DFT results

- Er2SbO2 (I4/mmm, No. 139), at the lattice parameters of La2SbO2: r²SCAN density of states within about 0.2 eV of the Fermi level 2.113 states/eV per atom, spin polarisation near the Fermi level -93.21 %, largest spin moment on one atom 2.876 μB
- MgRuGa (Pmmm), +1.6% biaxial strain in the (100) plane: r2SCAN+rVV10 volume 18 Å³/atom
- LiAlI4 (lithium aluminum iodide) (I-4, No. 82), (100) biaxial strain, ε = -1%: r²SCAN volume 41 Å³/atom
- Hf2S3Te (P3m1, No. 156): r2SCAN+rVV10 volume 25 Å³/atom
- V-Mo-Cr compound V2MoCr (F-43m, No. 216), (001) biaxial strain, ε = -1.5%: PET-OMat-S (machine-learned potential) (remark: without LO-TO splitting) highest zone-center phonon frequency 313 cm-1
- Ta6GaSb (Pm-3): LDA volume 17 Å³/atom
- TaNb3AsP3 (Cm): r²SCAN theoretical band gap 0.0 eV
- PdAlF6 (palladium aluminum fluoride) (C2/m, No. 12): rVV10 formation energy -2.4 eV/atom
- Sb2SSe2 (C2/m): rev-vdW-DF2 volume 27 Å³/atom
- GaAl4P5 (I-4m2): TASK (remark: doubtful) mean electron effective mass 0.33 m_e
- Hg3Zn2Te5 (I-4m2), +2.4% uniaxial strain along [001]: Stillinger-Weber (force field) energy relative to the unstrained cell 2.032 meV/atom, uniaxial stress, positive in tension 0.873 GPa
- scheelite-type ScVO4 (I41/a), -1% biaxial strain in the (110) plane: PBEsol (remark: without LO-TO splitting) highest zone-center phonon frequency 832 cm-1; vs experiment: unstrained ScVO4 (I41/a): highest zone-centre phonon 826.1 cm⁻¹ (powder, Raman)
- MgAl2O4 (Cmcm), -0.5% uniaxial strain along [001]: HSE06 theoretical band gap 7.2 eV
- Sc3Ti2GaCo6 (Immm): PBEsol volume 13 Å³/atom
- La3As2P (P-3m1, No. 164): PBEsol elastic constant C33 112.2 GPa, elastic constant C44 59.22 GPa, Poisson's ratio (Hill average) 0.253, longitudinal speed of sound in a polycrystal 4.695 km/s, transverse speed of sound in a polycrystal 2.699 km/s, elastic Debye temperature 294.2 K
- Sr2Ge (Fm-3m): HSE06 theoretical band gap 0.8 eV
- InAlAsSb (Pmm2, No. 25): HSE06 volume 29 Å³/atom
- SnZrF6 (R-3): PBEsol theoretical band gap 4.3 eV
- Zr-Pt-Sn compound ZrPtSn (F-43m, No. 216), -3% uniaxial strain parallel to [001]: PET-OMAD-S (machine-learned potential) energy relative to the unstrained cell 8.772 meV/atom, uniaxial stress, positive in tension -4.550 GPa
- NaInGeO4 (I-4, No. 82): PBEsol mean electron effective mass 0.40 m_e
- Al3NP2 (P3m1), -3% biaxial strain in the (0001) plane: HSE06 theoretical smallest direct gap 0.652 eV, energy relative to the unstrained cell 21.33 meV/atom, mean in-plane stress, positive in tension -7.150 GPa
- CsMg2Cd2As3 (Pmmm): r²SCAN hole mass (harmonic mean over directions) 0.339 m_e
- Y2Se2Te (P-3m1, No. 164): PBEsol on HSE06 bands + SOC electron mobility at 300 K (mean over directions) 66.97 cm²/(V s), electron mobility at 300 K (in the basal plane) 67.62 cm²/(V s), electron mobility at 300 K (along c) 65.67 cm²/(V s), hole mobility at 300 K (mean over directions) 104.0 cm²/(V s), hole mobility at 300 K (in the basal plane) 96.22 cm²/(V s), hole mobility at 300 K (along c) 119.7 cm²/(V s)
- Sn3SSe5 (P3m1, No. 156): rVV10 (remark: doubtful: the gap is so narrow that the bands may be inverted) hole mass (harmonic mean over directions) 0.560 m_e